1. lead tetrachloride in #121: rVV10 average volume per atom 29.7 Å^3/atom [observed: PbCl4 (C2/c): volume 30.40 Å³/atom (150 K, diffraction)]
2. L21 VNi2Ga: PET-OMAD-S (machine-learned potential) average volume per atom 11.7 Å^3/atom [observed: volume 12.23 Å³/atom (diffraction)]
3. SrCu2Te2 in P-3m1: DFT-LDA average volume per atom 23.6 Å^3/atom
4. CaYPd4In2 in #187: TM average volume per atom 20.1 Å^3/atom
5. ZnGaSn in Fmmm: r2SCAN meta-GGA average volume per atom 20.5 Å^3/atom
6. Ruddlesden–Popper Sr4Ti3O10, +0.8% biaxial strain in the (110) plane: rigid-ion Morse (force field) average volume per atom 13.0 Å^3/atom
7. Hf3SiO8 in #71: GGA-PBEsol average volume per atom 11.2 Å^3/atom
8. ScZr2AgCu2Al3 in #38: GGA-PBEsol average volume per atom 16.9 Å^3/atom
9. LiMn3S4F2 in #164: rVV10 average volume per atom 16.1 Å^3/atom
10. AuCu6Zn in #123: MACE-MPA-0 (machine-learned potential) average volume per atom 13.1 Å^3/atom
11. In2GaAlSb2P2 in P1: r2SCAN+SOC average volume per atom 27.0 Å^3/atom
12. BaSr in #194: r2SCAN+SOC average volume per atom 60.9 Å^3/atom
13. TaCo2Al in Fm-3m, -0.75% biaxial strain in the (001) plane: EAM (force field) average volume per atom 13.8 Å^3/atom
14. ZrNiZnAl in #164: GGA-PBEsol average volume per atom 15.3 Å^3/atom
15. HgIn4As4O in R3m: HISS average volume per atom 25.9 Å^3/atom
16. BaSiN2 in #122, +1.6% biaxial strain in the (110) plane: SOGGA11 average volume per atom 14.4 Å^3/atom [observed: unstrained BaSiN2 (Cmce): volume 15.09 Å³/atom (150 K, diffraction)]
17. AuGaSTe in #24: r2SCAN meta-GGA average volume per atom 25.5 Å^3/atom
18. HfSn2S4Se2 in #8, -1.2% biaxial strain in the (001) plane: HSE06+D3(BJ) average volume per atom 22.4 Å^3/atom
19. BaSrCa2Zn2Te6 in Amm2: MS-PBEl average volume per atom 34.1 Å^3/atom
20. Al3NPAs in #44, +0.5% uniaxial strain along [010]: vdW-DF-C09 average volume per atom 17.5 Å^3/atom
21. Nb4Ni4SiGe3 in #107, +1.5% uniaxial strain along [110]: HSE06 hybrid DFT average volume per atom 14.0 Å^3/atom
22. ZrGe3Si2N8 in R-3m: GGA-PBEsol average volume per atom 10.1 Å^3/atom
23. CoNi3Mn2 in #156: r2SCAN meta-GGA average volume per atom 11.6 Å^3/atom
24. Co2Fe3 in #12, -1.2% biaxial strain in the (001) plane: PET-OMat-S (machine-learned potential) average volume per atom 11.3 Å^3/atom